Calculations on HAlTeO5 in C2/c with DFT-HSE06 yield a cell volume per atom of 11.7 Å³ per atom. With rev-vdW-DF2, we obtain for ReMo2Se4Te2 in P3m1 a cell volume per atom of 22.9 Å³ per atom. With DFT-PBEsol, we obtain for AuSn in P4/mmm a cell volume per atom of 21.2 Å³ per atom. As measured, AuSn (P63/mmc) has a volume of 22.35 Å³/atom (diffraction). With DFT-PBEsol, we obtain for KCuSe in P63/mmc a cell volume per atom of 23.6 Å³ per atom. As measured, it has a volume of 24.06 Å³/atom (diffraction). With MACE-MPA-0 (machine-learned potential), we obtain for Ta3NbW2Ag2 in Pmm2 (P = 6 GPa) a cell volume per atom of 17.0 Å³ per atom. With DFT-r2SCAN, we obtain for W3N in P6322 (at 6 GPa) a cell volume per atom of 13.1 Å³ per atom. Calculations on Ta2Ge3 in C2/m with PET-OMat-S (machine-learned potential) yield a cell volume per atom of 16.8 Å³ per atom. With BLYP, we obtain for Ti3Co2RuSi3 in Amm2 a cell volume per atom of 13.9 Å³ per atom. Calculations on VGeO4 in I-4 with MACE-MPA-0 (machine-learned potential) (remark: doubtful: it relaxed to a cell whose proportions differ from the given one's by over 8%) yield a cell volume per atom of 20.5 Å³ per atom. With rev-vdW-DF2, we obtain for CoGe2F6 in P-1 a cell volume per atom of 15.5 Å³ per atom. With rVV10, we obtain for C5H3Cl2HgI2Bi in C2/c a cell volume per atom of 21.6 Å³ per atom. With DFT-r2SCAN, we obtain for HfSn2GeO8 in Cmmm a cell volume per atom of 11.5 Å³ per atom. With DFT-PBEsol, we obtain for Pr2CoCrO6 in R-3 a cell volume per atom of 10.8 Å³ per atom. With DFT-PBEsol, we obtain for pyrochlore Y2V2O7 (P = 3 GPa) a cell volume per atom of 11.0 Å³ per atom. Calculations on CuAuInAlTe4 in I-4 (under biaxial strain of -1.6% in the (110) plane) with HISS yield a cell volume per atom of 29.3 Å³ per atom. With DFT-r2SCAN, we obtain for Ni5Ge in Cmme (NSP calculation) a cell volume per atom of 10.8 Å³ per atom.